GFN1-xTB (tight binding) run on monoclinic SSeW in Cm, No. 8, -1% biaxial strain parallel to (001) finished: volume = 18 A^3/atom
optB88-vdW run on orthorhombic Ni-Au-Sn compound Ni3Au3Sn2 in Pmm2, No. 25 finished: DOS within ~0.2 eV of E_F = 0.625 states/eV per atom
PET-OMat-S (machine-learned potential) run on orthorhombic vanadium niobium oxide (VNbO4) in Cmmm, No. 65, -0.5% biaxial strain parallel to (001) finished: volume = 12 A^3/atom
GFN1-xTB (tight binding) run on trigonal indium yttrium nitride (In5YN6) in P31m, No. 157 finished: wavenumber of the lowest-lying optical phonon at the Brillouin zone centre (negative if imaginary) = 65.68 cm^-1
DFT (PBEsol) run on monoclinic magnesium zinc oxide (MgZnO2) in Cm, No. 8 (remark: doubtful) finished: reciprocal of the direction-averaged inverse hole effective mass = 0.926 m_0
DFT (PBEsol) run on antifluorite K2Se, -1.5% biaxial strain parallel to (001) finished: E_strain = 1.871 meV atom⁻¹, ⟨σ_∥⟩ (tension positive) = -0.525 GPa
DFT-LDA run on YScAl2N4 in P2/m finished: calculated direct band gap = 0.523 eV
DFT (PBEsol) run on trigonal platinum germanide (PtGe) in P-3m1, No. 164 finished: formation energy = -0.1 eV/atom; vs expt.: PtGe (Pnma): formation enthalpy -90.79 kJ/mol (direct synthesis calorimetry)